crystal; space group; case; method; remark; result; experimental value
CN4Si2; Aea2; +2.4% isotropic strain within the (001) plane; MACE-MPA-0 (machine-learned potential); -; volume per atom 14.1 A^3/atom; -
HfSSe; -; two-dimensional structure, +1.6% uniaxial strain along the shortest lattice vector; r2SCAN; -; calculated smallest direct gap 1.788 eV; -
zirconium dioxide; P4_2/nmc; -; B3LYP; -; calculated smallest direct gap 6.177 eV; ZrO2 (tetragonal, P42/nmc): smallest direct gap 5.87 eV (film, nanostructure, 5 nm layers in Al2O3 nanolaminate, Al2O3 absorption subtracted, optical transmission and reflection)
C6Yb; P6_3/mmc; ε_biax = -2.25% in the (0001) plane, all other strains zero; PBE+D4; -; "density of states within about 0.4 eV of the Fermi energy 0.194 states/eV per atom; strain energy Es 29.26 meV atom⁻¹; mean in-plane stress σ∥ (positive = tensile) -21.49 GPa"; -
AgNi; P4/mmm; -2.4% axial strain in the [001] direction; EAM (force field); -; volume per atom 14.5 A^3/atom; -
Ir; Im-3m; -; MEAM (force field); doubtful: the cell is unstable against strain in DFT; "G_VRH 140.8 GPa; Young's modulus E in the Hill approximation 358.0 GPa; ν_VRH 0.271"; "Ir (Fm-3m): shear modulus 208 GPa (293 K), Poisson's ratio 0.26; Ir (fcc, Fm-3m): Young's modulus 538 GPa (298 K)"
MoS4V; P-6m2; at 0.5 gigapascals; LDA; -; net magnetic moment μ 0.00 μ_B/atom; -
GaSe; -; sheet; HSE06@PBE; -; calculated band gap Eg 2.59 eV; -
TaVS5; Amm2; -; PBEsol; -; net magnetic moment μ 0.10 μ_B/atom; -
selenium; P3_121; -1.2% isotropic strain within the (0001) plane; revPBE+D3(BJ); without LO-TO splitting; highest optical phonon frequency at Γ 202 1/cm; unstrained Se (trigonal, P3121): highest zone-centre phonon 237 cm⁻¹ (A1 mode, Raman scattering)
Cd3In; R-3m; -; PBEsol; -; volume per atom 22.2 A^3/atom; -
As2BGa5N4; P3m1; -; PET-MAD-S 1.6 (machine-learned potential); -; "C44 63.46 GPa; ν_VRH 0.273; empirically estimated Vickers hardness 11.27 GPa; aggregate compressional wave velocity VP 6.389 km/s; polycrystalline shear wave velocity 3.570 km/s; Debye characteristic temperature from elastic data 498.6 K"; -